DFT results

| Crystal | Space group | Functional | Remark | Result | measured |
|---|---|---|---|---|---|
| Li2SO4·H2O | No. 4 | revPBE | - | a-axis length 5.670 Å; cell parameter along the b axis 5.022 Å; unit-cell parameter c 8.432 Å; crystallographic angle β 107.35 deg | a = 5.448, b = 4.834, c = 8.141 Å (single crystal, 90 K, single-crystal X-ray diffraction, on the paper's own axes) |
| gamma-silicon nitride | No. 227 | vdW-DF3-opt2 | - | a-axis length 7.767 Å | a = 7.8 Å (γ, powder, X-ray diffraction) |
| molybdenum antimonide (Mo3Sb7) | No. 229 | optB88-vdW | - | a-axis length 9.691 Å | a = 9.551 Å (cubic Ir3Ge7-type, powder X-ray diffraction) |
| Ti2InC | P63/mmc | revPBE | - | a-axis length 3.161 Å; unit-cell parameter c 14.308 Å | a = 3.134, c = 14.077 Å (polycrystal, X-ray diffraction) |
| nickel orthoborate (Ni3(BO3)2) | No. 58 | r²SCAN+D3 | D3 may have made this false | a-axis length 4.445 Å; cell parameter along the b axis 5.380 Å; unit-cell parameter c 8.248 Å | a = 4.459, b = 5.396, c = 8.297 Å (diffraction, on the paper's own axes) |
| beryllium hexaaluminate (BeAl6O10) | No. 14 | r²SCAN | - | a-axis length 8.923 Å; cell parameter along the b axis 13.818 Å; unit-cell parameter c 9.552 Å; crystallographic angle β 90.03 deg | - |
| potassium thioantimonate (K3SbS4) | No. 36 | RPBE | - | a-axis length 11.310 Å; cell parameter along the b axis 11.871 Å; unit-cell parameter c 8.035 Å | a = 10.731, b = 11.279, c = 7.709 Å (powder, 295 K, synchrotron X-ray diffraction, on the paper's own axes) |
| γ-cuprous bromide | - | GGA-PBEsol | - | a-axis length 5.588 Å | a = 5.691 Å (sphalerite, 298 K) |
| Cr3Ir | No. 223 | rev-vdW-DF2 | - | a-axis length 4.635 Å | a = 4.681 Å (298 K, powder X-ray diffractometry) |
| potassium chromate(VI) (K2CrO4) | No. 62 | SCAN | - | a-axis length 7.595 Å; cell parameter along the b axis 5.820 Å; unit-cell parameter c 10.282 Å | a = 7.663, b = 5.922, c = 10.388 Å (diffraction, on the paper's own axes) |
| NiTa2O6 | P42/mnm | vdW-DF-cx | - | a-axis length 4.733 Å; unit-cell parameter c 9.041 Å | a = 4.722, c = 9.15 Å (tri-rutile, powder, diffraction) |
| AuGeY | No. 186 | r²SCANh | - | a-axis length 4.416 Å; unit-cell parameter c 7.394 Å | a = 4.406, c = 7.301 Å (single crystal, 295 K, single-crystal X-ray diffraction) |
| rock-salt PbSe | Fm-3m | LAK | - | a-axis length 6.328 Å | a = 6.124 Å (298 K) |
| hexagonal yttrium orthoaluminate | No. 194 | r²SCAN | - | a-axis length 3.455 Å; unit-cell parameter c 11.371 Å | a = 3.68, c = 10.52 Å (diffraction) |
| LaAl | Cmcm | PBE+D3 | - | a-axis length 9.377 Å; cell parameter along the b axis 7.668 Å; unit-cell parameter c 5.653 Å | - |
| Cr3C2 | Pnma | PBE+D3 | - | a-axis length 5.434 Å; cell parameter along the b axis 2.769 Å; unit-cell parameter c 11.373 Å | a = 5.53 Å (oP20, on the paper's own axes) |
| macedonite (PTO) | - | optB88-vdW | - | a-axis length 3.877 Å; unit-cell parameter c 4.408 Å | a = 3.904, c = 4.152 Å (tetragonal perovskite, 300 K) |
| tetragonal Fe2B | I4/mcm | vdW-DF2 | - | a-axis length 5.135 Å; unit-cell parameter c 4.331 Å | a = 5.109 Å (tetragonal) |
| diindium tritelluride (In2Te3) | No. 44 | LDA | - | a-axis length 4.316 Å; cell parameter along the b axis 12.880 Å; unit-cell parameter c 6.064 Å | - |
| Mg3Cd | P63/mmc | HSE | - | a-axis length 6.285 Å; unit-cell parameter c 5.120 Å | a = 6.26, c = 5.07 Å (DO19) |
| cesium hexaiodotellurate (Cs2TeI6) | No. 225 | r²SCAN0 | - | a-axis length 11.856 Å | a = 11.72 Å (cubic) |
| forsterite (magnesium orthosilicate) | - | r²SCAN0 | - | a-axis length 10.120 Å; cell parameter along the b axis 5.937 Å; unit-cell parameter c 4.724 Å | a = 10.198, b = 5.983, c = 4.753 Å (neutron powder diffraction, on the paper's own axes) |
| chromium gallium carbide (Cr2GaC) | No. 194 | vdW-DF-cx | - | a-axis length 2.847 Å; unit-cell parameter c 12.389 Å | a = 2.88, c = 12.61 Å |
| osmium(VIII) oxide (OsO4) | No. 15 | PBE+D3 | - | a-axis length 9.470 Å; cell parameter along the b axis 4.550 Å; unit-cell parameter c 8.682 Å; crystallographic angle β 116.52 deg | - |